Computed values

Task: estimate the PBEsol result for Sc2Fe2CoAl [#12] (-2% (100) biaxial strain).
Answer: lattice constant a 8.638 Å, b 4.819 Å, c-axis lattice parameter 4.803 Å, mass density 5.734 g cm⁻³, mean distance to the closest neighbouring atom 2.534 Å and smallest first-neighbour distance of cobalt 2.402 Å

Q: What does HSE06 give for Mg3Cd2ZnTe6 [#115]?
A: The lattice constant a is 4.550 Å, the c-axis lattice parameter is 19.36 Å, the mass density is 4.677 g cm⁻³ and the mean distance to the closest neighbouring atom is 2.774 Å.

Task: estimate the PBEsol result for Fe3Co2Al3 [#160].
Answer: lattice constant a 3.973 Å, c-axis lattice parameter 19.54 Å, mass density 6.834 g cm⁻³, mean distance to the closest neighbouring atom 2.410 Å, smallest first-neighbour distance of aluminum 2.401 Å and maximum first-shell Al–neighbour separation r_max 2.819 Å

Task: estimate the r2SCAN result for VPdAu [#47].
Answer: lattice constant a 2.811 Å, b 3.830 Å, c-axis lattice parameter 8.346 Å, mass density 13.10 g cm⁻³, mean distance to the closest neighbouring atom 2.720 Å and smallest first-neighbour distance of palladium 2.674 Å

Q: What does HSE06+D3 give for C2H8ClNOGe [#2] (under 1.5 GPa pressure)?
A: The lattice constant a is 5.548 Å, the b is 6.212 Å, the c-axis lattice parameter is 8.623 Å, the mass density is 2.026 g cm⁻³, the mean distance to the closest neighbouring atom is 1.310 Å and the smallest first-neighbour distance of hydrogen is 1.087 Å.

In the lab, AlSb (cubic, F-43m) shows a density of 4.26 g/cm³ (298 K).
Task: estimate the r2SCAN result for wurtzite aluminium antimonide [#186].
Answer: lattice constant a 4.359 Å, c-axis lattice parameter 7.184 Å, mass density 4.179 g cm⁻³ and mean distance to the closest neighbouring atom 2.675 Å

Task: estimate the r2SCAN result for Rh2NiPtAl4 [Amm2] (at 10 GPa).
Answer: lattice constant a 4.218 Å, b 5.646 Å, c-axis lattice parameter 8.501 Å, mass density 9.309 g cm⁻³, mean distance to the closest neighbouring atom 2.507 Å and mean distance between the platinum site and the 14 closest atoms 2.728 Å

Q: What does PBEsol give for Hf6MnAsP [#174] (NM calculation)?
A: The lattice constant a is 7.298 Å, the c-axis lattice parameter is 3.477 Å, the mass density is 12.76 g cm⁻³ and the mean distance to the closest neighbouring atom is 2.656 Å.

Q: What does r2SCAN give for Bi2RuFeO6 [#123]?
A: The lattice constant a is 5.582 Å, the c-axis lattice parameter is 3.903 Å, the mass density is 9.162 g cm⁻³, the mean distance to the closest neighbouring atom is 2.122 Å, the smallest first-neighbour distance of bismuth is 2.775 Å and the maximum first-shell Bi–neighbour separation r_max is 2.791 Å.

Task: estimate the PBEsol result for ErZrBi [#129] (under 6 GPa pressure).
Answer: lattice constant a 4.288 Å, c-axis lattice parameter 7.977 Å, mass density 10.59 g cm⁻³, mean distance to the closest neighbouring atom 3.054 Å, smallest first-neighbour distance of erbium 3.076 Å and maximum first-shell Er–neighbour separation r_max 3.442 Å

Task: estimate the PBEsol result for Mn2NiPdAl4 [Pmmm] (+3% biaxial strain in the (001) plane).
Answer: lattice constant a 2.901 Å, b 6.596 Å, c-axis lattice parameter 11.05 Å, mass density 6.014 g cm⁻³, mean distance to the closest neighbouring atom 2.564 Å and smallest first-neighbour distance of manganese 2.578 Å

As measured, unstrained V2GaC (MAX phase, P63/mmc) has a = 2.93, c = 12.84 Å. As measured, unstrained V2GaC (P63/mmc) has a density of 6.39 g/cm³ (theoretical density from lattice parameters).
Q: What does r2SCAN give for MAX-phase V2GaC (-1% (0001) biaxial strain)?
A: The lattice constant a is 2.888 Å, the c-axis lattice parameter is 12.88 Å, the mass density is 6.551 g cm⁻³, the mean distance to the closest neighbouring atom is 2.175 Å, the smallest first-neighbour distance of gallium is 2.690 Å and the maximum first-shell Ga–neighbour separation r_max is 2.888 Å.

Task: estimate the PBEsol result for Y2Cu2In [P4/mbm].
Answer: lattice constant a 7.388 Å, c-axis lattice parameter 3.739 Å, mass density 6.830 g cm⁻³ and mean distance to the closest neighbouring atom 2.736 Å

Task: estimate the r2SCAN result for NiCo6Ag [#123] (under 6 GPa pressure).
Answer: lattice constant a 3.571 Å, c-axis lattice parameter 7.083 Å, mass density 9.562 g cm⁻³, mean distance to the closest neighbouring atom 2.462 Å, smallest first-neighbour distance of silver 2.525 Å and maximum first-shell Ag–neighbour separation r_max 2.591 Å

Q: What does r2SCAN give for InGaB2As4 [Cm] (at 2.5 GPa)?
A: The lattice constant a is 12.25 Å, the b is 3.681 Å, the c-axis lattice parameter is 6.638 Å, the mass density is 5.680 g cm⁻³, the mean distance to the closest neighbouring atom is 2.187 Å and the smallest first-neighbour distance of gallium is 2.403 Å.

Q: What does PBEsol give for Fe2Rh4InGa [P4/mmm]?
A: The lattice constant a is 4.177 Å, the c-axis lattice parameter is 6.379 Å, the mass density is 10.56 g cm⁻³ and the mean distance to the closest neighbouring atom is 2.597 Å.

Q: What does HSE06 give for Li2CdSiTe4 [#121] (-1.5% strain applied along the [001] axis)?
A: The lattice constant a is 6.240 Å, the c-axis lattice parameter is 12.44 Å, the mass density is 4.559 g cm⁻³, the mean distance to the closest neighbouring atom is 2.611 Å, the smallest first-neighbour distance of lithium is 2.714 Å and the maximum first-shell Li–neighbour separation r_max is 2.714 Å.

Q: What does r2SCAN give for Lu4Ge3 [#220] (under 1.5 GPa pressure)?
A: The lattice constant a is 8.547 Å, the mass density is 9.763 g cm⁻³, the mean distance to the closest neighbouring atom is 2.812 Å and the mean distance between the lutetium site and the 9 closest atoms is 3.087 Å.

In the lab, C4H6O2 (P21/c) shows a = 3.806, b = 10.484, c = 11.629 Å (single crystal, 123 K, single-crystal X-ray diffraction, on the paper's own axes).
Q: What does HSE06+D3 give for C4H6O2 [#14] (under 3 GPa pressure)?
A: The lattice constant a is 7.695 Å, the b is 9.745 Å, the c-axis lattice parameter is 9.503 Å, the mass density is 1.611 g cm⁻³, the mean distance to the closest neighbouring atom is 1.128 Å and the smallest first-neighbour distance of carbon is 1.082 Å.

Q: What does r2SCAN give for K2BaIrO5 [Immm] (+1% biaxial strain in the (001) plane)?
A: The lattice constant a is 3.885 Å, the b is 5.968 Å, the c-axis lattice parameter is 12.52 Å, the mass density is 5.582 g cm⁻³, the mean distance to the closest neighbouring atom is 2.211 Å and the smallest first-neighbour distance of iridium is 1.942 Å.

Q: What does HSE06 give for RbKCu2H4 [#216]?
A: The lattice constant a is 7.754 Å, the mass density is 3.643 g cm⁻³ and the mean distance to the closest neighbouring atom is 2.062 Å.

Q: What does r2SCAN give for Ga6P2AsSb3 [#156] (+2% (0001) biaxial strain)?
A: The lattice constant a is 4.210 Å, the c-axis lattice parameter is 20.07 Å, the mass density is 4.962 g cm⁻³, the mean distance to the closest neighbouring atom is 2.488 Å, the smallest first-neighbour distance of gallium is 2.354 Å and the maximum first-shell Ga–neighbour separation r_max is 2.662 Å.

Q: What does r2SCAN give for InGa3PSb3 [#38] (+3% (100) biaxial strain)?
A: The lattice constant a is 4.240 Å, the b is 8.827 Å, the c-axis lattice parameter is 12.52 Å, the mass density is 5.106 g cm⁻³, the mean distance to the closest neighbouring atom is 2.579 Å and the smallest first-neighbour distance of antimony is 2.653 Å.

Q: What does r2SCAN give for Ru2NiCuAl2 [P4mm] (at 5 GPa)?
A: The lattice constant a is 2.935 Å, the c-axis lattice parameter is 17.13 Å, the mass density is 8.515 g cm⁻³, the mean distance to the closest neighbouring atom is 2.506 Å, the smallest first-neighbour distance of nickel is 2.445 Å and the maximum first-shell Ni–neighbour separation r_max is 2.935 Å.